Computed values

| compound | space group | system | measured | method | remark | result |
|---|---|---|---|---|---|---|
| NaO9Sb3 | P6/mmm | under biaxial strain of +2% in the (0001) plane | - | PBE | doubtful | density of electronic states g(E) within roughly 0.4 eV on either side of the Fermi level 0.537 states/eV per atom; energy relative to the unstrained structure 11.82 meV/atom |
| MoSSe | P-6m2 | ordered, space group P-6m2, 30% unlike pairs | - | PET-OMAD-S+D3(BJ) (machine-learned potential) | - | cell volume per atom 17 Å³/atom |
| BInNSb | Cm | at 1 GPa | - | LDA | - | density of electronic states g(E) within roughly 0.2 eV on either side of the Fermi level 0.307 states/eV per atom; average Fermi velocity 7.158 10⁵ m/s |
| sodium bismuth sulfide | R-3m | under biaxial strain of +1.5% in the (0001) plane | - | PBE | - | cell volume per atom 25 Å³/atom |
| CSi3O8 | P3m1 | - | - | r2SCAN+rVV10 | - | calculated energy band gap 5.7 eV |
| CdZnS2 | P3m1 | +1.2% biaxial strain in the (0001) plane | - | PBE | - | cell volume per atom 23 Å³/atom |
| Zn4GeSi3N8 | P-4 | +1.6% biaxial strain in the (110) plane, other dimensions held | - | r²SCAN | - | calculated direct band gap 3.239 eV |
| MgSc2Si2 | P4mm | - | - | MS2 | doubtful: it includes the strain energy of another functional's geometry | formation energy from the elements 0.0 eV per atom |
| rocksalt zinc oxide | Fm-3m | under biaxial strain of +0.8% in the (001) plane | unstrained ZnO (adamantine, P63mc): band gap = 3.3 eV (300 K) | GW (G0W0@LDA) | - | calculated direct band gap 3.713 eV |
| NiAs-type CrTe | P63/mmc | +1.2% biaxial strain in the (11-20) plane | unstrained CrTe (P63/mmc): saturation moment per atom = 1.065 μB (10 K, magnetisation against field) | PBEsol | - | net magnetization 1.8 μB per atom |
| Pt5Rh3 | I4/mmm | under biaxial strain of +0.5% in the (001) plane | - | PBEsol | - | density of electronic states g(E) within roughly 0.2 eV on either side of the Fermi level 1.754 states/eV per atom; energy relative to the unstrained structure 0.797 meV/atom; average in-plane stress (tensile positive) 1.766 GPa |
| LaScO3 | P3m1 | at 8 GPa | - | rSCAN | - | average electron effective mass 1.01 m0 |
| boron carbide (B13C2) | - | at 8 GPa | - | r²SCAN | - | density of electronic states g(E) within roughly 0.4 eV on either side of the Fermi level 0.210 states/eV per atom |
| Ge3PbSi2 | I-4m2 | - | - | AM05 | - | lowest optical phonon frequency at Γ (imaginary shown as negative) 43.44 cm⁻¹ |
| strontium aluminum niobate | P4/mmm | - | - | PBEsol | - | calculated energy band gap 0.5 eV |
| GaInSb2 | P3m1 | - | - | PET-OMat-S (machine-learned potential) | - | lowest optical phonon frequency at Γ (imaginary shown as negative) 31.59 cm⁻¹ |
| AlB4P5 | Cm | - | - | PBEsol | doubtful | harmonic mean of the directional hole effective masses 0.343 m0 |
| GeNi4Si3 | Pm | under biaxial strain of +1.6% in the (001) plane | - | LDA (VWN) | - | density of electronic states g(E) within roughly 0.2 eV on either side of the Fermi level 0.281 states/eV per atom |
| Sc5AlN6 | C2/m | +2.25% uniaxial strain along [100] | - | PET-OMAD-S+D3(BJ) (machine-learned potential) | - | cell volume per atom 11 Å³/atom |
| GaIn3SSe3 | P3m1 | at 8 GPa | - | PBE+D3(BJ) | - | lowest optical phonon frequency at Γ (imaginary shown as negative) 33.39 cm⁻¹ |
| titanium orthosilicate | P-6m2 | - | - | r²SCAN | doubtful | average electron effective mass 6.62 m0 |
| LaIr3GeSi | P-6m2 | - | - | PBEsol | - | density of electronic states g(E) within roughly 0.4 eV on either side of the Fermi level 0.289 states/eV per atom |
| cubic indium nitride | - | under biaxial strain of -2.4% in the (001) plane | - | PBE+D3(BJ) | - | energy relative to the unstrained structure 7.791 meV/atom; average in-plane stress (tensile positive) -3.381 GPa |
| Cd4S2SeTe | Cm | - | - | revPBE | - | formation energy from the elements -0.6 eV per atom |
| In2Al2S3Se | Pm | -1.5% biaxial strain in the (010) plane | - | LDA | - | harmonic mean of the directional hole effective masses 0.477 m0 |
| ScTaV2Re2 | Imm2 | - | - | LDA | - | cell volume per atom 15 Å³/atom |
| Ga3Mn3Ta2V | Ima2 | - | - | PBE | - | unit cell dimension a 7.341 Å; cell length b 11.06 Å; cell parameter along the c axis 6.428 Å |
| Pb4SSeTe2 | Pmm2 | -1.6% biaxial strain in the (010) plane | - | r²SCAN | - | unit cell dimension a 4.368 Å; cell length b 6.377 Å; cell parameter along the c axis 8.773 Å; density 8.120 g/cm3; mean nearest-neighbour distance 3.038 Å; shortest bond length from Se to its first coordination sphere 3.008 Å |
| Hg5S4Te | I-4m2 | at the lattice parameters of Cd5S4Te | - | r²SCAN | - | calculated energy band gap 0.0 eV |
| N2VZr | P-3m1 | under biaxial strain of -1.5% in the (0001) plane | - | PBEsol | - | unit cell dimension a 2.892 Å; cell parameter along the c axis 5.564 Å; density 7.009 g/cm3; mean nearest-neighbour distance 2.122 Å; shortest bond length from V to its first coordination sphere 2.066 Å; longest V–X distance (X = first-shell neighbor) 2.066 Å |
| C2TaTi | P4/mmm | - | - | LDA | - | formation energy from the elements -0.9 eV per atom |
| tetragonal germania | - | - | bulk modulus = 258 GPa (argutite, isothermal) | rigid-ion Morse (force field) | - | K_0 281 GPa |